compound, space group, experimental value, method, remark, compression modulus [GPa]
trigonal NiPdCo, P3m1, -, MACE-MPA-0 (machine-learned potential), -, 188
orthorhombic ZnCd3Mg2Te6, C222, -, PBE, -, 36
cubic Se3S, Im-3m, -, PBEsol, -, 86
ZrFe6Si6, P6/mmm, -, MACE-MPA-0 (machine-learned potential), not the ground state, 165
trigonal GaIn3TeSe3, P3m1, -, SevenNet-l3i5+D3(BJ) (machine-learned potential), -, 24
monoclinic Mg4Na4SbP3, Cm, -, PBEsol, -, 26
β-magnesium silicide, -, bulk modulus 57 GPa, WC, -, 59
Pd2CdHg3Al2, Pm, -, MACE-MPA-0 (machine-learned potential), -, 49
rhombohedral Sn2CdHgBa4, R-3m, -, r2SCAN+rVV10, -, 29
orthorhombic Pt4SiGe, Cmmm, -, PET-OMAD-S (machine-learned potential), -, 204
RbRu2Ge2, Fddd, -, MACE-MPA-0 (machine-learned potential), -, 79
trigonal NiCoFe, P3m1, "NiCoFe (alloy, Fm-3m): bulk modulus 177 GPa (from single-crystal sound velocities)", EAM (force field), -, 156
CuAu-ordered AlInAs2, P-4m2, -, PET-OMAD-S (machine-learned potential), -, 60
MnFe2Ni3, Pmmm, -, MEAM (force field), -, 174
hexagonal Al2BaP2, P6_3/mmc, -, MACE-MPA-0 (machine-learned potential), -, 67
Ga6P3Sb2As, Pm, -, PBEsol, -, 68
cubic Ni6PtFe, Fm-3m, -, EAM (force field), -, 195
tetragonal NbVO4, P-42_1m, -, MACE-MPA-0 (machine-learned potential), -, 186
SnGe2N4, Pm, -, PBEsol, -, 119
orthorhombic Na9SbP2, Immm, -, PET-MAD-S 1.6 (machine-learned potential), -, 25
monoclinic Al3Ga3As2Sb4, Cm, -, PET-MAD-S 1.6 (machine-learned potential), -, 54
trigonal Zn4Hg2Se5Te, P3m1, -, PBEsol, -, 55
MgZnO2, P-4m2, -, PBEsol+D3(BJ), -, 136
monoclinic InAl5P3As3, Cm, -, MACE-MPA-0 (machine-learned potential), -, 84